the lanthanum nickel phosphide LaNi₂P₂ in No. 139 was studied in GGA-PBE, where its V/N equals 15.5 Å^3/atom. As measured, LaNi2P2 (I4/mmm) has a volume of 15.47 Å³/atom (diffraction).
the magnesium zinc oxide Mg₂ZnO₃ in No. 164 ((0001) biaxial strain, ε = +2%) was studied in rigid-ion Morse (force field), where its V/N equals 9.6 Å^3/atom.